DFT results

compound & symmetry & system & lab value & functional & remark & result \\
\hline
rhombohedral LaRuCo2 & R3m & (11-20) face, 4.1 Å film & - & PBEsol+DMFT & - & long-time d-shell moment in the paramagnet (maximum over sites) 1.526 Bohr magnetons; largest instantaneous d-shell moment m_inst 1.850 Bohr magnetons; m*/m_band 4.010 \\
TaNbV2O6 & R3 & Mo substituting for V (site 1 of 2), 1 in 8 & - & r2SCAN meta-GGA & - & a-axis length 5.070 Å; lattice parameter c 14.92 Å; ⟨d_NN⟩ (dopant site, 6-fold coordination) 2.154 Å; relative change in mean atomic volume -0.131 % \\
chalcopyrite zinc tin antimonide & - & Na incorporated on the Zn sublattice (Na_Zn), 1 in 8 & undoped ZnSnSb2 (I-42d): band gap 0.4 eV & HSE06 hybrid DFT & - & theoretical largest gap near E_F 0.352 eV; theoretical gap between the highest occupied and lowest unoccupied levels 0.000 eV \\
orthorhombic SrPdNiAl5 & Imm2 & - & - & PET-OMat-S (machine-learned potential) & without LO-TO splitting & top zone-centre optical mode 412 cm⁻¹ \\
tetragonal LaNbMnGe2 & I-4m2 & (100) face, 8.1 Å film & - & DFT (PBEsol) & - & specific surface energy 1.76 J/m2 \\
monoclinic ScCuSe2 & C2/m & (100) face, 12.5 Å film & - & HSE06 hybrid DFT & - & ionization energy 5.30 eV \\
tetragonal Ca2Pd2Bi & P4/mbm & (100) face, 11.6 Å film & - & DFT (PBEsol) & - & E_vac − E_F 2.94 eV \\
orthorhombic MgCuPI & Pmm2 & neutral antisite Cu on the P sublattice (Cu_P), 32-atom cell, from the pure elements & - & DFT-LDA & doubtful: it includes the strain energy of another functional's geometry & formation enthalpy 1.27 eV \\
PtCuAl & - & (110) film, about 8 Å thick, with Co for the outermost Cu & - & DFT (PBEsol) & - & E_vac − E_F 4.73 eV \\
monoclinic RuSbAs & P21/c & (010) face, 16.1 Å film & - & MACE-MPA-0 (machine-learned potential) & - & specific surface energy 1.05 J/m2 \\
orthorhombic K2LiGaAs2 & Cmce & (110) face, 9.6 Å film & - & HSE06 hybrid DFT & - & specific surface energy 0.41 J/m2 \\
monoclinic ordered Cd0.25Hg0.25Zn0.5Se & Pm & - & - & r2SCAN meta-GGA & - & isotropic aggregate V_S 1.847 km/s; Θ_D (elastic) 209.2 K \\